Calculated properties

Formula  Space group  Case  Functional  Remark  Result  expt.
RbNaPb2Br6  P4/mmm  -  SevenNet-l3i5 (machine-learned potential)  -  V/N 42.3 Å³ per atom  -
CsCl-type YAu  -  -  r2SCAN meta-GGA  -  V/N 23.1 Å³ per atom  volume = 22.54 Å³/atom (diffraction)
Mn3FeNi12  P4/mmm  biaxial ε_∥ = +3%, (001) plane  DFT-LDA  -  cell parameter a 3.558 Å; unit-cell edge length c 13.34 Å; ρ_calc 9.098 g cm⁻³; mean NN distance 2.432 Å; shortest Mn–X distance (X in the first shell) 2.435 Å; longest center-to-vertex distance in the Mn coordination polyhedron 2.516 Å  -
TaSiCSn  Pmm2  -  GGA-PBEsol  -  ρ_calc 8.531 g cm⁻³; mean NN distance 2.130 Å; cell parameter a 2.956 Å; lattice parameter b 3.063 Å; unit-cell edge length c 7.304 Å; mean bond length between the Ta site and its 2 nearest neighbours 2.682 Å  -
Hf2Nb2CN3  Pm  +0.75% biaxial strain in the (001) plane  r2SCAN meta-GGA  -  calculated band gap 0.00 eV  -
PdNiGe2  Pmn21  -  rSCAN  doubtful: it includes the strain energy of another functional's geometry  formation energy from the elements -0.30 eV/atom  -
filled skutterudite LaOs4Sb12  -  -  MACE-MPA-0 (machine-learned potential)  -  formation energy from the elements -0.20 eV/atom  -
FeB-type titanium monosilicide  Pnma  uniaxial strain ∥ [001]: +1%  TPSS  -  calculated band gap 0.00 eV  unstrained TiSi (Pnma): band gap = 0 eV (metallic, no gap)
Ba3ZrTi2O9  Cmmm  -  GGA-PBE  -  cell parameter a 5.788 Å; lattice parameter b 17.36 Å; unit-cell edge length c 4.123 Å; ρ_calc 5.955 g cm⁻³; mean NN distance 2.177 Å  -
Co2Pt2SiGe  P-6m2  -  PET-OMat-S (machine-learned potential)  -  elastic stiffness coefficient c11 187.2 GPa; elastic stiffness coefficient c12 320.0 GPa; elastic stiffness coefficient c13 112.0 GPa; elastic stiffness coefficient c33 279.5 GPa; elastic stiffness coefficient c44 37.10 GPa  -
Na2SnMoO6  R-3  -  GGA-PBEsol  -  calculated minimum direct band gap 2.505 eV  -
Pb2HfNbO6  P4/mmm  biaxial ε_∥ = -0.75%, (001) plane  GGA-PBEsol  -  V/N 13.4 Å³ per atom  -